vdW-DF-cx run on Tl2Te in C2/c finished: theoretical least direct gap = 0.46 eV
PBE run on AlI3 in P21/c finished: volume = 54.9 Å³/atom; vs measured: volume 41.17 Å³/atom (diffraction)